* Ag (silver) in Fm-3m: PBE+D3(BJ) volume 16.9 Å³ per atom [observed: volume 17.06 Å³/atom (diffraction)]